[DFT-r2SCAN] BrO₄Rb [Pnma]: calculated maximum gap around the Fermi energy = 4.329 eV, calculated HOMO-LUMO energy gap ΔEHL = 4.329 eV
[DFT-r2SCAN] CuIn₂MnS₄ [I4̄2m], Zn at the In position (ZnIn), on 1 of 8 sublattice sites (remark: doubtful: the cells may differ in a second way, such as a distortion that only some of them made, so their differences needn't come from the stated change): substitution energy E_sub = -1.51 eV
[DFT-r2SCAN] BaCoMnP₂, (100) thin film, ≈8 Å thick, Mn → Ni substitution at the outermost Mn sites (remark: doubtful): work function = 3.66 eV
[DFT-PBEsol] Zr5Pt3 [P-4m2]: heat of formation = -0.76 eV per atom
[DFT-r2SCAN] BiInTe₂ [Cm]: shear modulus (VRH average) = 10.90 GPa, Young's modulus (Voigt–Reuss–Hill average) = 27.79 GPa, νH = 0.274, longitudinal wave velocity of the polycrystalline aggregate = 2.277 km s⁻¹, polycrystalline shear wave velocity = 1.270 km s⁻¹, Debye temperature ΘD from the average sound velocity = 128.0 K
[DFT-r2SCAN] C₅Ti₂WZr₂ [R3m], P at the C position (PC) (next to 3 Ti and 3 W), on 1 of 20 sublattice sites: DOS near EF (about ±0.4 eV) = 0.188 states/eV per atom
[r2SCAN+SOC] La3Ta2N6 [I4/mmm], (101) surface, 4.0 Å film (remark: doubtful: it includes the strain energy of another functional's geometry): surface formation energy = 1.31 J m⁻²
[r2SCAN+rVV10] Ga₄Ni₃Sr₃ [R3m], (112̄0) facet, film 5.1 angstroms in thickness: DOS near EF (about ±0.2 eV) = 0.879 states/eV per atom
[SCAN] HgIr₂O₆ [P3̄1m]: DOS near EF (about ±0.4 eV) = 0.623 states/eV per atom, spin polarisation near the Fermi level = -1.60 %, maximum local spin moment = 0.402 μ_B
[DFT-HSE06] CoCuO₃ [R3̄]: calculated VBM–CBM gap = 0.00 eV
[HSE12] In₂S₄Zn [R3m], two-dimensional crystal, layer number N = 1: calculated minimum direct energy gap = 0.346 eV [experiment: In2S4Zn (P63mc): band gap = 2.98 eV (nanostructure, 4 layers, micro-absorption edge)]
[SevenNet-l3i5 (machine-learned potential)] CuInTe₂ [R3m], neutral Cu-on-In antisite (CuIn), 28-atom cell, μi = μi(pure element): formation energy = 0.68 eV
[BEEF-vdW] CuPd₄ [I4/mmm], (110) facet, film 5.8 angstroms in thickness (remark: doubtful): DOS near EF (about ±0.2 eV) = 1.788 states/eV per atom
[DFT-PBEsol] CHf₄N [I4₁md], B at the N position (BN), on 1 of 6 sublattice sites: DOS near EF (about ±0.4 eV) = 0.521 states/eV per atom
[BEEF-vdW] Fe6Co [I4/mmm], (001) surface, 9.8 Å film: DOS near EF (about ±0.2 eV) = 0.776 states/eV per atom, spin polarisation near the Fermi level = -52.54 %, maximum local spin moment = 2.900 μ_B
[GAM] BaO₆Ta₄ [P4/mmm], K at the Ba position (KBa), on 1 of 4 sublattice sites: DOS near EF (about ±0.4 eV) = 0.204 states/eV per atom